First-principles data

Q: What does revPBE give for AlN (F4̄3m, #216)?
A: The frequency of the q = 0 transverse optical mode is 626 cm^-1.
In the lab, it shows a zone-centre TO phonon of 655 cm⁻¹ (zincblende).

Task: estimate the rVV10 result for cotunnite-type CaH2 (Pnma).
Answer: volume 11.7 Å^3/atom
Experiment gives it a volume of 12.25 Å³/atom (150 K, diffraction).